Calculated properties

Formula; Symmetry; Case; measured; Functional; Result
GeSiCSn; P3m1; (11-20) surface, 7.5 Å film; -; DFT (PBE); surface energy 0.76 J/m2
Cd₂AsCl; P3m1; (11-20) facet, 4.5 Å thick film; -; PBE+D3(BJ); calculated band gap 1.81 eV
SnPbSe₂Te; R3m; -; -; rVV10; "lattice constant a 4.236 Å; lattice constant c 29.12 Å"
2H-CuScO₂; P6₃/mmc; (11-20) facet, 6.4 Å thick film; -; DFT (r2SCAN); ionization energy 4.34 eV
ScAlO3; R3c; Cd substituting for Al, 1 in 8; -; DFT (PBE); "calculated widest gap near the Fermi level 4.269 eV; calculated gap between filled and empty levels 0.000 eV"
Hf4Zr3Sn; Pmm2; neutral Zr vacancy (site 3 of 3), 32-atom cell, from the pure elements; -; DFT (PBEsol); formation energy 1.86 eV
rubidium yttrium cadmium arsenide (RbYCdAs₂); Cmc2₁; (010) facet, 7.5 Å thick film; -; DFT (PBE); calculated smallest direct gap 0.461 eV
HfSiO₄; P2₁/m; -; HfSiO4 (hafnon (zircon type), I41/amd): density = 6.97 g/cm³; DFT (PBEsol); "density 7.101 g/cm³; mean distance to the nearest neighbour 1.737 Å; lattice constant a 5.333 Å; lattice constant b 3.566 Å; lattice constant c 6.798 Å; β of the conventional cell 101.8 °"
copper iron titanium oxide (CuFeTi₂O₆); R3; neutral point defect V_Ti (site 1 of 2), simulation box of 40 atoms; -; DFT (r2SCAN); largest spin moment on one atom 3.890 μB
Cu2Sb; P4/nmm; neutral Cu vacancy (12-fold site), 24-atom cell; -; WC; density of states within about 0.4 eV of the Fermi level 0.326 states/eV per atom
Hf4C3N; R-3m; -; -; PET-OMat-S (machine-learned potential); formation energy -1.26 eV/atom
1T-SnSe₂; P-3m1; freestanding sheet, 5-layer slab; bulk SnSe2 (1T layered hexagonal (trigonal), P-3m1): band gap = 1.0 eV (optical absorption); DFT (LDA); calculated band gap 0.39 eV
Hf3ZrO8; P2/m; neutral O vacancy (site 4 of 4), 24-atom cell, from the pure elements; -; MACE-MPA-0 (machine-learned potential); formation energy 6.21 eV
tantalum niobium nitride (TaNbN); P4/nmm; -; -; DFT (PBEsol); formation energy -0.85 eV/atom
Al₃GaIn₂P₃As₃; Cm; (010) facet, 18.2 Å thick film; -; r2SCAN+D3(BJ); calculated band gap 1.45 eV
intermetallic WMoCuAl₅; Cmmm; neutral point defect V_Cu, +1.5% biaxial strain in the (110) plane of the ordered structure, 32-atom supercell; -; DFT (PBE); "mean outward shift of the defect site's first shell of neighbours -0.019 Å; largest shift of a host atom 0.025 Å"